DFT (r2SCAN) predicts that Rb2NaHoF6 (space group I4/m) has a largest atomic spin magnetic moment of 3.889 Bohr magnetons.

DFT (r2SCAN) gives HgCrF6 (space group R-3) a largest atomic spin magnetic moment of 1.721 Bohr magnetons.

hybrid DFT (HSE06) gives the (110) surface plane of WVO4 (space group I41md) (4.7 Å thick) a largest atomic spin magnetic moment of 1.476 Bohr magnetons.

TPSSh gives V2SiO5 (space group I41/amd) a largest atomic spin magnetic moment of 1.860 Bohr magnetons.

DD-PBE0 gives a Re-on-Sn substitution in Ruddlesden-Popper Ba2SnO4 (space group I4/mmm) (sublattice concentration 1/5) (remark: doubtful: differences from other cells or methods may come from unequal k-meshes, smearings or other settings) a largest atomic spin magnetic moment of 1.749 Bohr magnetons.

SOGGA gives the (11-20) surface plane of CoPbO6At (space group P312) (7.8 Å thick) a largest atomic spin magnetic moment of 1.093 Bohr magnetons.

HISS gives the (11-20) surface of LiRaFeF6 (space group P312) (5.3 Å film) a largest atomic spin magnetic moment of 4.244 Bohr magnetons.

OFR2 predicts that Be3Cd12AsSe14 (space group I-4) (remark: doubtful: the moment doesn't fit the electron count, so bands are partly filled on this k-mesh) has a largest atomic spin magnetic moment of 0.183 Bohr magnetons.

hybrid DFT (HSE06) predicts that RbTiSe2 (space group C2/c) has a largest atomic spin magnetic moment of 0.881 Bohr magnetons.

DFT (r2SCAN) gives the (010) surface plane of Ba2RuO2Se2 (space group C2/m) (4.0 Å thick) a largest atomic spin magnetic moment of 1.147 Bohr magnetons.

DFT (LDA) gives KLiRhF6 (space group P312) a largest atomic spin magnetic moment of 0.679 Bohr magnetons.

M06-SX predicts that KNiCl3 (space group C2/m) (remark: doubtful: the run may have ended in a false, metastable or unconverged electronic or spin state) has a largest atomic spin magnetic moment of 1.569 Bohr magnetons.

r2SCAN+D3(BJ) gives Ga16BiSe15 (space group P3m1) (remark: doubtful) a largest atomic spin magnetic moment of 0.099 Bohr magnetons.

DFT (r2SCAN) gives the (100) surface plane of NiGaO3 (space group R-3) (8.2 Å thick) a largest atomic spin magnetic moment of 0.907 Bohr magnetons.

DFT (r2SCAN) predicts that GdTaO4 (space group P2/c) has a largest atomic spin magnetic moment of 6.751 Bohr magnetons.

hybrid DFT (HSE06) predicts that RbCoCl3 (space group P63/mmc) has a largest atomic spin magnetic moment of 2.664 Bohr magnetons. Experiment gives it an ordered moment of 3.19 μB (for Co, give or take 0.14, the moment's component along c, at 1.5 K, by neutron diffraction, on a powder).

r2SCAN+rVV10 predicts that Ca2MnSbO6 (space group P21/m) (remark: not the ground state) has a largest atomic spin magnetic moment of 3.478 Bohr magnetons.

WC predicts that the (110) surface plane of Mn2NiAl3 (space group P4/mmm) (3.9 Å thick) has a largest atomic spin magnetic moment of 3.663 Bohr magnetons.

TPSS gives the (100) surface of KMnCl3 (space group P4/mbm) (10.3 Å film) (remark: not the ground state) a largest atomic spin magnetic moment of 4.527 Bohr magnetons.

PBEsol+U predicts that the (0001) surface plane of CmCl3 (space group P63/m) (6.2 Å thick) has a largest atomic spin magnetic moment of 6.814 Bohr magnetons.

hybrid DFT (HSE06) predicts that Cu3Nb2O8 (space group P-1) (remark: not the ground state) has a largest atomic spin magnetic moment of 0.759 Bohr magnetons. Experimentally, it has an ordered moment of 0.89 μB (for Cu, the larger of two copper sites' moments, at 1.6 K, by neutron diffraction, on a powder).

hybrid DFT (HSE06) predicts that the (110) surface plane of Cs2KCrBr6 (space group Fm-3m) (15.7 Å thick) has a largest atomic spin magnetic moment of 3.023 Bohr magnetons.

SCAN+rVV10 predicts that Na2FeBr4 (space group Cmmm) has a largest atomic spin magnetic moment of 3.590 Bohr magnetons.

DFT (r2SCAN) gives neutral Cu at an interstitial site in TiAgF6 (space group P-1) (calculated in a cell of 32 atoms) a largest atomic spin magnetic moment of 0.812 Bohr magnetons.